{"formula": "Cs2LiAlCl6", "sg": "Fm-3m", "xc": "LDA", "remark": "without LO-TO splitting", "maximum zone-center phonon frequency (no LO-TO splitting) [1/cm]": 352}
{"formula": "Au₄Si", "sg": "I4̄2m, tetragonal", "case": "-4.5% uniaxial strain along [110], other dimensions held", "xc": "HSE06", "remark": "without LO-TO splitting", "maximum zone-center phonon frequency (no LO-TO splitting) [1/cm]": 347}
{"formula": "LuNi₂Si₂", "sg": "I4/mmm, tetragonal", "case": "+1% uniaxial strain along [100]", "xc": "r2SCAN", "remark": "without LO-TO splitting", "maximum zone-center phonon frequency (no LO-TO splitting) [1/cm]": 427}
{"formula": "Zr₃As₄", "sg": "I4̄3d, cubic", "xc": "HSE06", "remark": "without LO-TO splitting", "maximum zone-center phonon frequency (no LO-TO splitting) [1/cm]": 231}
{"formula": "NbCu₂", "sg": "I4/mmm, tetragonal", "case": "on the lattice of NbNi2", "xc": "r2SCAN", "remark": "without LO-TO splitting", "maximum zone-center phonon frequency (no LO-TO splitting) [1/cm]": 297}
{"formula": "ordered In₀.₆Al₀.₄As", "sg": "R3m, rhombohedral", "case": "at 2 GPa", "xc": "SevenNet-l3i5+D3(BJ) (machine-learned potential)", "remark": "without LO-TO splitting", "maximum zone-center phonon frequency (no LO-TO splitting) [1/cm]": 357}
{"formula": "Li2PbSSe2", "sg": "Cmc21", "xc": "r2SCAN", "remark": "without LO-TO splitting", "maximum zone-center phonon frequency (no LO-TO splitting) [1/cm]": 341}
{"formula": "ordered Hg₀.₇₅Zn₀.₂₅S₀.₅Te₀.₅", "sg": "Pmm2, orthorhombic", "case": "+2.4% biaxial strain in the (001) plane", "xc": "BEEF-vdW", "remark": "doubtful: the result may have an error that comes from the set-up or the analysis; without LO-TO splitting", "maximum zone-center phonon frequency (no LO-TO splitting) [1/cm]": 221}
{"formula": "AlN", "xc": "PET-OMat-S (machine-learned potential)", "remark": "without LO-TO splitting", "maximum zone-center phonon frequency (no LO-TO splitting) [1/cm]": 708, "experiment": "AlN (F-43m): highest zone-centre phonon 646 cm⁻¹ (film, infrared spectroscopic ellipsometry)"}
{"formula": "Ba₂SrB₂O₆", "sg": "R3̄m, rhombohedral", "xc": "r2SCAN", "remark": "without LO-TO splitting", "maximum zone-center phonon frequency (no LO-TO splitting) [1/cm]": 1226}
{"formula": "SrPtTeO6", "sg": "P312", "case": "-4.5% biaxial strain in the (0001) plane", "xc": "r2SCAN", "remark": "without LO-TO splitting", "maximum zone-center phonon frequency (no LO-TO splitting) [1/cm]": 698}
{"formula": "ordered GaTeBr₀.₅I₀.₅", "sg": "Cm, monoclinic", "case": "on the lattice of Al2Te2BrI", "xc": "HSE06+D3", "remark": "without LO-TO splitting", "maximum zone-center phonon frequency (no LO-TO splitting) [1/cm]": 295}
{"formula": "NS2O", "sg": "P-1", "case": "at 8 GPa", "xc": "PET-OMAD-S+D3(BJ) (machine-learned potential)", "remark": "without LO-TO splitting", "maximum zone-center phonon frequency (no LO-TO splitting) [1/cm]": 1120}
{"formula": "Y₄Rh₄PbSi₃", "sg": "I4mm, tetragonal", "xc": "r2SCAN", "remark": "without LO-TO splitting", "maximum zone-center phonon frequency (no LO-TO splitting) [1/cm]": 323}
{"formula": "Hg₄Cd₃Se₂Te₅", "sg": "R3m, rhombohedral", "case": "on the lattice of Hg4Zn3Se2Te5", "xc": "r2SCAN", "remark": "without LO-TO splitting", "maximum zone-center phonon frequency (no LO-TO splitting) [1/cm]": 201}
{"formula": "MgAg₂SnSe₄", "sg": "I4̄2m, tetragonal", "case": "+0.5% biaxial strain in the (100) plane", "xc": "PBEsol", "remark": "without LO-TO splitting", "maximum zone-center phonon frequency (no LO-TO splitting) [1/cm]": 274}